Simulation summary

Zr2VAl3 [P63/mmc] by PBEsol -> max. atomic moment 1.47 μ_B, magnetization 0.20 T, absolute DOS spin polarization at EF 2 %, energy by which FM order is favored over the best competing order 61 meV per magnetic atom
trititanium pentoxide [C2/c] by HSE06 -> max. atomic moment 0.69 μ_B, magnetization 0.00 T, energy by which FM order is favored over the best competing order -6 meV per magnetic atom
barium osmium oxide Ba3Os4O12 [Im-3m] by r2SCAN -> max. atomic moment 0.82 μ_B, magnetization 0.00 T, absolute DOS spin polarization at EF 0.00 %, energy by which FM order is favored over the best competing order -44.1 meV per magnetic atom
cadmium polonide [P63mc], (10-10) slab by PBEsol -> ionization energy 4.87 eV
intermetallic ZrPt4Al [I4/mmm] by r2SCAN -> ρ 15.95 g/cm^3, ΔE vs. competing phases 11 meV/atom, E_coh per atom 6.42 eV per atom, electronic density of states at the Fermi level N(EF) 0.11 per eV per atom
bismuth(III) oxide [P32] by r2SCAN -> bulk modulus B 26 GPa [lab value: Bi2O3 (alpha, monoclinic, P21/c): bulk modulus 85.4 GPa (powder, 300 K, high-pressure synchrotron XRD)]
Be7C2N2 [P-4m2] by r2SCAN -> bulk modulus B 202 GPa
AgCu2SbS4 [I-42m], (001) slab by r2SCAN+rVV10 -> ionization energy 5.27 eV
calcium neodymium tin oxide Ca2Nd2Sn2O [I4/mmm] by PBEsol -> ΔEf -1.32 eV per atom
strontium molybdenum oxide Sr2MoO5 [P212121] by r2SCAN+rVV10 -> net magnetization 0.00 μ_B/atom
nickel aluminum oxide NiAl3O6 [P1] by r2SCAN -> shear modulus 133 GPa, modulus of elasticity 339 GPa
tantalum palladium germanide TaPd2Ge3 [I4/mmm] by r2SCAN -> volume 15.8 Å³/atom